Li3Fe3Te2O12 (space group P1)
functional: r2SCAN
largest atom-resolved magnetic moment: 3.87 μB
magnetic polarization J: 0.00 T
energy of the lowest non-ferromagnetic order relative to the ferromagnetic state: -78 meV per magnetic atom

RbUF6 (space group Cmme)
functional: r2SCAN+rVV10
largest atom-resolved magnetic moment: 0.86 μB
magnetic polarization J: 0.00 T
energy of the lowest non-ferromagnetic order relative to the ferromagnetic state: -3 meV per magnetic atom

Tl3CuBr5 (space group C2/c)
functional: r2SCAN
largest atom-resolved magnetic moment: 0.47 μB
magnetic polarization J: 0.04 T
energy of the lowest non-ferromagnetic order relative to the ferromagnetic state: 0.0 meV per magnetic atom

LiV4O8 (space group P1)
functional: HSE06
largest atom-resolved magnetic moment: 1.49 μB
magnetic polarization J: 0.48 T
energy of the lowest non-ferromagnetic order relative to the ferromagnetic state: 8 meV per magnetic atom

K2CuO2 (space group Immm)
functional: r2SCAN+rVV10
largest atom-resolved magnetic moment: 0.58 μB
magnetic polarization J: 0.00 T
energy of the lowest non-ferromagnetic order relative to the ferromagnetic state: -9.6 meV per magnetic atom

Cu3Fe5O9 (space group P31m)
functional: r2SCAN
largest atom-resolved magnetic moment: 3.83 μB

Ta2Co3Ni (space group R-3m)
functional: r2SCAN
largest atom-resolved magnetic moment: 1.62 μB
magnetic polarization J: 0.80 T
spin polarization ratio at the Fermi energy (absolute value): 4 %
energy of the lowest non-ferromagnetic order relative to the ferromagnetic state: 16 meV per magnetic atom

ordered Sr0.5Ca0.5O3 (space group Pm-3)
functional: PBE
largest atom-resolved magnetic moment: 0.22 μB
magnetic polarization J: 0.23 T
spin polarization ratio at the Fermi energy (absolute value): 100 %
energy of the lowest non-ferromagnetic order relative to the ferromagnetic state: 11 meV per magnetic atom

LaMn2Ni3 (space group P6/mmm)
functional: r2SCAN
largest atom-resolved magnetic moment: 3.68 μB
magnetic polarization J: 1.06 T
spin polarization ratio at the Fermi energy (absolute value): 38 %
energy of the lowest non-ferromagnetic order relative to the ferromagnetic state: 16 meV per magnetic atom

Mn6Ru2Au (space group I4/mmm)
functional: r2SCAN
largest atom-resolved magnetic moment: 3.86 μB
magnetic polarization J: 0.00 T
spin polarization ratio at the Fermi energy (absolute value): 0.0 %
energy of the lowest non-ferromagnetic order relative to the ferromagnetic state: -324 meV per magnetic atom

LiAgCoF6 (space group C2/c)
functional: r2SCAN
largest atom-resolved magnetic moment: 0.50 μB
magnetic polarization J: 0.00 T

Cs4Cr6S7 (space group Amm2)
functional: r2SCAN+rVV10
largest atom-resolved magnetic moment: 3.06 μB
magnetic polarization J: 0.00 T
energy of the lowest non-ferromagnetic order relative to the ferromagnetic state: -338 meV per magnetic atom

digadolinium carbide (space group P6_3/mmc)
functional: PBE
largest atom-resolved magnetic moment: 6.94 μB
magnetic polarization J: 2.47 T
spin polarization ratio at the Fermi energy (absolute value): 37 %
energy of the lowest non-ferromagnetic order relative to the ferromagnetic state: 4 meV per magnetic atom
experimental value: Gd2C (anti-CdCl2-type layered rhombohedral, R-3m): saturation moment per atom 5.2 μB (single crystal, 2 K, vibrating sample magnetometry)

Ti2MnRh5B2 (space group P4/mbm)
functional: r2SCAN
remark: the magnetic order is undecided
largest atom-resolved magnetic moment: 3.92 μB
magnetic polarization J: 0.40 T
spin polarization ratio at the Fermi energy (absolute value): 10 %
energy of the lowest non-ferromagnetic order relative to the ferromagnetic state: 3 meV per magnetic atom

GdPt2Be (space group Pnma)
functional: r2SCAN
remark: the magnetic order is undecided
largest atom-resolved magnetic moment: 7.03 μB
magnetic polarization J: 1.28 T
spin polarization ratio at the Fermi energy (absolute value): 22 %
energy of the lowest non-ferromagnetic order relative to the ferromagnetic state: 0.0 meV per magnetic atom

Ti2Co3IrBe2 (space group Pn-3m)
functional: r2SCAN
remark: the magnetic order is undecided
largest atom-resolved magnetic moment: 0.74 μB
magnetic polarization J: 0.00 T
spin polarization ratio at the Fermi energy (absolute value): 0.0 %
energy of the lowest non-ferromagnetic order relative to the ferromagnetic state: -4 meV per magnetic atom